strontium ye'elimite (Sr4Al6O12(SO4)) (I-43m): calculated and measured properties

Volume. Calculations give 15.04 Å³/atom with r2SCAN meta-GGA. Experiment gives 15.38 Å³/atom (diffraction).